Computed values

| Formula | Space group | Case | Method | Remark | Result | lab value |
|---|---|---|---|---|---|---|
| titanium disulfide (TiS2) | R-3m, rhombohedral | gap: HSE06 | Meep, on r²SCAN+D4 with the gap of HSE06 | - | mask's best-focus shift between two pitches 9.8 nm; contrast for dense lines and spaces on the mask 93.9 % | - |
| Ge2Sb2Te3 | R-3m, rhombohedral | - | rev-vdW-DF2 | - | crystal density 6.43 g cm⁻³; E_hull (compound itself excluded from the hull) 60 meV per atom; density of states at the Fermi level 0.67 per eV per atom | - |
| ScZr4Os5(20-1) surface | C2/m, monoclinic | - | r2SCAN | - | work function 3.82 eV | - |
| ScZr2 | P63/mmc, hexagonal | - | r2SCAN | - | net magnetic moment μ 0.00 Bohr magnetons per atom | - |
| ScNiGa2 | Cmcm | - | r2SCAN | - | V/N 15.3 Å³/atom | volume = 15.59 Å³/atom (diffraction) |
| NaAlSi6O(CN2)4N6 | P21 | - | r2SCAN | - | net magnetic moment μ 0.00 Bohr magnetons per atom | - |
| Al6TeO12(01-1) surface | P-1, triclinic | - | r2SCAN | - | surface energy per unit area 1.30 J m-2 | - |
| W4GeSi7 | P4/mmm, tetragonal | - | r2SCAN | - | net magnetic moment μ 0.00 Bohr magnetons per atom | - |
| Sc4SiS2 | Cmcm, orthorhombic | - | r2SCAN | - | bulk elastic modulus 95 GPa | - |
| YSc2Zr2N5 | R-3m, rhombohedral | - | r2SCAN | - | net magnetic moment μ 0.00 Bohr magnetons per atom | - |
| Li2Sn2S3 | C2/m, monoclinic | - | HSE06 | - | computed E_gap 0.71 eV | - |
| rhombohedral germanium selenide | - | - | r²SCAN+D4 | - | V/N 23.2 Å³/atom | GeSe (Pnma): volume = 22.91 Å³/atom (diffraction) |
| MgAgAl(111) surface | Cmcm, orthorhombic | - | r2SCAN | - | surface energy per unit area 0.99 J m-2 | - |
| NaBa4Al2B8O18Cl3 | P42nm, tetragonal | - | r2SCAN | - | lowest principal piezoelectric d coefficient (E ∥ polar axis) -0.5 pC/N; k²_max (thickness-shear mode) 0.5 %; maximum e31,f 0.16 C m⁻²; max. harvester FoM e31,f²/ε 0.4 GPa | - |
| YTa3O6 | P6322, hexagonal | - | r2SCAN | - | V/N 12.7 Å³/atom | - |
| Al3CrO6 | R3, rhombohedral | - | r2SCAN | - | largest atomic magnetic moment 2.40 μ_B; magnetization 0.00 T; min(E_non-FM) − E_FM -2 meV per magnetic atom | - |
| Cu2Ti3O8 | C2/m, monoclinic | - | Boltzmann equation in r²SCAN+U | without scattering by spins | lattice thermal conductivity anisotropy κ_max/κ_min at 300 K (r2SCAN+U, BTE) 1.40; lattice thermal conductivity along the least conductive direction at 300 K (BTE, r2SCAN+U) 2.96 W m⁻¹ K⁻¹; Tr(κ_ph)/3 at 300 K from the phonon Boltzmann equation at the r2SCAN+U level 3.69 W m⁻¹ K⁻¹; r2SCAN+U direction-averaged lattice thermal conductivity κ_L for 20 nm grains at 300 K 2.3 W m⁻¹ K⁻¹ | - |
| sodium niobate (NaNbO3) | Pc, monoclinic | - | PBEsol | - | static dielectric constant 72.7 | NaNbO3 (perovskite, Pbcm): static permittivity = 350 |
| columbite-type manganese metavanadate | - | - | HSE06, on the structure from r²SCAN+U | - | electronic part of the relative permittivity (ε_el) 6.74 | - |
| cinnabar HgTe | P3121 | temperature: 300, bands: hse06, carriers: holes, doping: 19 | AMSET without the carriers' screening of phonons (r²SCAN's bands fitted to HSE06's, with spin-orbit coupling) | - | μ_h (AMSET, 300 K) 13 cm² V⁻¹ s⁻¹; hole mobility μ_h at 300 K along the second-highest-mobility axis (AMSET) 14 cm² V⁻¹ s⁻¹; POP share of the total hole scattering rate at 300 K (pure crystal) 94 %; hole POP scattering rate at 300 K (undoped crystal) 118.2 per ps; AMSET-calculated mobility at 300 K for a hole concentration of 10¹⁹ cm⁻³ 13 cm² V⁻¹ s⁻¹; AMSET electrical conductivity at 300 K for a hole concentration of 10¹⁹ cm⁻³ 21 S/cm | HgTe (F-43m): hole mobility = 100 cm²/(V s) (295 K) |
| Zr8C3N4 | C2/m, monoclinic | - | r2SCAN | - | r2SCAN plasma frequency 3.64 eV; electrical resistivity of a square nanowire 8 nm wide at 300 K (r2SCAN) 39.3 μΩ·cm; Ziman resistivity ρ_e-ph at T = 77 K (r²SCAN) 1.62 μΩ·cm; r2SCAN Drude scattering time τ at 300 K 15.8 fs; temperature coefficient of the phonon-limited resistivity at 300 K 0.468 % per K; ratio of the largest to the smallest principal resistivity calculated with r2SCAN 1.28 | - |
| Mg2Ti3O8 | Pmn21, orthorhombic | - | DD-r²SCANH | - | DD-r2SCANH minimum direct gap minus fundamental gap 0.26 eV | - |
| beryllium silicate (Be2SiO4) | I-42m, tetragonal | - | DD-r²SCANH | - | computed E_gap 10.41 eV | Be2SiO4 (R-3): band gap = 8.5 eV (single crystal, 300 K, estimate from VUV reflection and luminescence excitation spectra) |
| HfPdGe | F-43m | - | r2SCAN | - | V/N 18.9 Å³/atom | - |